Simulation summary

rubidium zinc titanium oxide (Rb$_{2}$ZnTiO$_{4}$) [I$\bar{4}$, #82] / r²SCAN / heat of formation -2.4 eV/atom
Ti2BeAlB [Immm] / r²SCAN / heat of formation -0.6 eV/atom
ScCsP$_{2}$O$_{7}$ [R3m, #160] / r²SCAN / heat of formation -2.8 eV/atom
Ba2Al2GeSi [Imm2] / r2SCAN+rVV10 / heat of formation -0.4 eV/atom
PbRb$_{2}$GeBr$_{6}$ [P2$_{1}$, #4] / r²SCAN / heat of formation -1.3 eV/atom
monazite-type TbPO$_{4}$ / r²SCAN / heat of formation -3.3 eV/atom [measured: TbPO4 (I41/amd): formation enthalpy = -1969 kJ/mol (powder, 298.15 K, oxide-melt solution calorimetry)]
Mg-Rh-Al compound MgRh$_{4}$Al$_{3}$ [P4/mmm, #123] / r²SCAN / heat of formation -1.1 eV/atom
Sr-Mg-Bi compound SrMg$_{2}$Bi$_{2}$ [P$\bar{3}$m1, #164] / r2SCAN+rVV10 / heat of formation -0.8 eV/atom
CuScAsP [P4/nmm, #129] / r2SCAN+rVV10 / heat of formation -0.9 eV/atom
Ca3RhPt2Cd3 [P-62m] / r²SCAN / heat of formation -0.7 eV/atom
Rb2LiAlF6 [Pmm2] / r²SCAN / heat of formation -3.4 eV/atom
sodium gold silicide (Na$_{2}$Au$_{3}$Si) [R$\bar{3}$m, #166] / r²SCAN / heat of formation -0.3 eV/atom
Bi$_{3}$SICl$_{2}$ [C2/m, #12] / r2SCAN+rVV10 / heat of formation -0.6 eV/atom
cesium hafnium fluoride (CsHfF$_{5}$) [Cm, #8] / r²SCAN / heat of formation -3.8 eV/atom
Sr2GaSi3 [P-6m2] / r²SCAN / heat of formation -0.5 eV/atom
cesium fluoride (CsF$_{5}$) [I4/mmm, #139] / r²SCAN / heat of formation -1.1 eV/atom
barium zinc iodide (BaZnI) [P$\bar{3}$m1, #164] / r2SCAN+rVV10 / heat of formation -1.0 eV/atom
bunsenite (NiO) / r2SCAN+U / heat of formation -1.2 eV/atom [measured: formation enthalpy = -239.7 kJ/mol (rocksalt, 298 K)]
double perovskite AgCs$_{2}$AsCl$_{6}$ [Fm$\bar{3}$m, #225] / HSE06+D3 / heat of formation -1.4 eV/atom
lanthanum iridium germanide (LaIr$_{2}$Ge$_{2}$) [I4/mmm, #139] / r²SCAN / heat of formation -0.8 eV/atom
Li2BaSrF6 [Fm-3m] / r²SCAN / heat of formation -3.8 eV/atom
ruthenium iridium carbide (Ru$_{2}$Ir$_{7}$C) [P$\bar{3}$m1, #164] / r²SCAN / heat of formation 0.1 eV/atom
LiUO$_{5}$B [P1, #1] / r2SCAN+rVV10 / heat of formation -2.9 eV/atom
lithium lanthanum sulfide (LiLaS$_{2}$) [Fd$\bar{3}$m, #227] / r²SCAN / heat of formation -2.1 eV/atom
LiGeBr$_{3}$ [P6$_{3}$, #173] / r2SCAN+rVV10 / heat of formation -1.0 eV/atom
indium gallium nitride (InGaN$_{2}$) [Pna2$_{1}$, #33] / r²SCAN / heat of formation -0.4 eV/atom
Ba8Ge [Fm-3m] / r²SCAN / heat of formation -0.2 eV/atom
AuI$_{2}$Cl [P$\bar{4}$2$_{1}$m, #113] / LDA / heat of formation -0.2 eV/atom
strontium ytterbium nickel phosphide (SrYbNi$_{2}$P$_{2}$) [P6$_{3}$/mmc, #194] / r²SCAN / heat of formation -1.1 eV/atom
barium zinc tungsten nitride (BaZn$_{2}$WN$_{4}$) [I$\bar{4}$2m, #121] / LDA / heat of formation -0.6 eV/atom
Rb$_{2}$Po$_{2}$O$_{5}$ [Imm2, #44] / r²SCAN / heat of formation -1.3 eV/atom
zirconium beryllium germanide (ZrBe$_{2}$Ge$_{2}$) [I4/mmm, #139] / PBE / heat of formation -0.1 eV/atom